Computed values

Formula; Space group; Theory; Estimated energy of the first Ce³⁺ 4f–5d absorption band [eV]
orthorhombic perovskite SrHfO₃; No. 62; PBEsol ΔSCF, scaled to measurement; 4.18